monoclinic Sr2CdWO6: theory against experiment

Highest zone-center phonon (calculated without LO-TO splitting): calculated: r²SCAN 816 cm⁻¹ | experiment: 824 cm⁻¹ (powder, Raman)